Calculated properties

Experiment gives OPb (P4/nmm) a smallest direct gap of 2.84 eV (300 K, optical absorption). OPb (Ibam, #72) was studied in hybrid DFT (HSE06), where its computed least direct gap equals 3.25 eV.
LiSbSr (Pnma, #62) was studied in hybrid DFT (HSE06), where its computed least direct gap equals 1.16 eV.
As measured, As2CdSi (I-42d) has a band gap of 1.55 eV (chalcopyrite, at Γ) and a density of 5.12 g/cm³ (chalcopyrite, 298 K, X-ray). Within hybrid DFT (HSE06), chalcopyrite As2CdSi is found to have a computed least direct gap of 1.43 eV, a density of 5.03 g/cm³ and an energy above competing phases of -43 meV/atom.
RbCO2N6 (P-1) was studied in hybrid DFT (HSE06), where its computed least direct gap equals 4.28 eV.